{"compound": "Ni2 Sc1 Y1", "space_group": "P4/mmm, #123", "method": "r²SCAN", "average volume per atom [Å³/atom]": 17}
{"compound": "As2 Hf1 O8 Pb1", "space_group": "C2/m, #12", "method": "r²SCAN", "average volume per atom [Å³/atom]": 15}
{"compound": "F1 La6 P5", "space_group": "C2/m, #12", "method": "r2SCAN+rVV10", "average volume per atom [Å³/atom]": 26}
{"compound": "Br6 K3 V1", "space_group": "R-3c, #167", "method": "r2SCAN+U+rVV10", "average volume per atom [Å³/atom]": 32}
{"compound": "Au1 Hf4 N2 Sn1", "space_group": "P-6m2, #187", "method": "r²SCAN", "average volume per atom [Å³/atom]": 16}
{"compound": "Fe7 O8", "space_group": "P-1, #2", "method": "r2SCAN+U", "average volume per atom [Å³/atom]": 11}
{"compound": "Cs2 F6 Li1 Pu1", "space_group": "Fm-3m, #225", "method": "r²SCAN", "average volume per atom [Å³/atom]": 18}
{"compound": "In3 Mg3 Pd2 Pt1", "space_group": "P-62m, #189", "method": "r²SCAN", "average volume per atom [Å³/atom]": 18}
{"compound": "Al2 Mg1 S6 Te1", "space_group": "C2/c, #15", "method": "r²SCAN", "average volume per atom [Å³/atom]": 22}
{"compound": "Ho1 Rb2 S4 Y1", "space_group": "P2/m, #10", "method": "r2SCAN+rVV10", "average volume per atom [Å³/atom]": 27}
{"compound": "Ba1 Ga2 Sn2 Sr2", "space_group": "Immm, #71", "method": "r²SCAN", "average volume per atom [Å³/atom]": 32}
{"compound": "ordered Ca4Sb2.5As0.5", "space_group": "I-4, #82", "method": "r2SCAN+rVV10", "average volume per atom [Å³/atom]": 29}
{"compound": "Cl6 I1 Se6 W1", "space_group": "P-1, #2", "method": "r2SCAN+U+rVV10", "average volume per atom [Å³/atom]": 28}
{"compound": "H6 Ir1 Li1 Sr1", "space_group": "F-43m, #216", "method": "r²SCAN", "average volume per atom [Å³/atom]": 11}
{"compound": "Pd7InGe2", "space_group": "I4/mmm", "method": "r²SCAN", "average volume per atom [Å³/atom]": 16}
{"compound": "Am1 Cs1 I6", "space_group": "R-3m, #166", "method": "r2SCAN+rVV10", "average volume per atom [Å³/atom]": 45}
{"compound": "Br8 Cd2 Cs1 Mn1", "space_group": "P-1, #2", "method": "r2SCAN+U+rVV10", "average volume per atom [Å³/atom]": 32}
{"compound": "Ba1 C2 O6 Rb2", "space_group": "R-3m, #166", "method": "r²SCAN", "average volume per atom [Å³/atom]": 17}
{"compound": "Ba2 Sb3 Zn2", "space_group": "C2/m, #12", "method": "r2SCAN+rVV10", "average volume per atom [Å³/atom]": 31}
{"compound": "Cl4 H2 La1 Pr1", "space_group": "P-6m2, #187", "method": "r2SCAN+rVV10", "average volume per atom [Å³/atom]": 22}
{"compound": "Dy2 O11 Te4", "space_group": "C2/c, #15", "measured": "volume = 14.40 Å³/atom (diffraction)", "method": "r²SCAN", "average volume per atom [Å³/atom]": 14}
{"compound": "Ag1 Ce1 Na1 S3", "space_group": "P21/m, #11", "method": "r²SCAN", "average volume per atom [Å³/atom]": 24}
{"compound": "Ba1 Bi1 F2 Sr1", "space_group": "I4mm, #107", "method": "r2SCAN+rVV10", "average volume per atom [Å³/atom]": 25}
{"compound": "La4PdSn", "space_group": "P21/m", "method": "r²SCAN", "average volume per atom [Å³/atom]": 31}
{"compound": "ordered PbZr0.625Ti0.375O3", "space_group": "Pm, #6", "method": "r²SCAN", "average volume per atom [Å³/atom]": 14}
{"compound": "Bi2 Si1 Y5", "space_group": "Pnma, #62", "method": "r2SCAN+rVV10", "average volume per atom [Å³/atom]": 28}
{"compound": "Ge3 Pt6 Sr2", "space_group": "P-62m, #189", "method": "r²SCAN", "average volume per atom [Å³/atom]": 19}
{"compound": "Ge1 K1 Sc1 Se3", "space_group": "P21/m, #11", "method": "r2SCAN+rVV10", "average volume per atom [Å³/atom]": 27}
{"compound": "Cr5 O9", "space_group": "P-1, #2", "method": "r2SCAN+U", "average volume per atom [Å³/atom]": 10}
{"compound": "Rb3Cu2NiF9", "space_group": "P-3m1", "method": "r2SCAN+U", "average volume per atom [Å³/atom]": 14}
{"compound": "L21 ThAu2In", "measured": "volume = 22.09 Å³/atom (diffraction)", "method": "r²SCAN", "average volume per atom [Å³/atom]": 23}
{"compound": "Pd2 Zr3", "space_group": "P4/mbm, #127", "method": "r²SCAN", "average volume per atom [Å³/atom]": 20}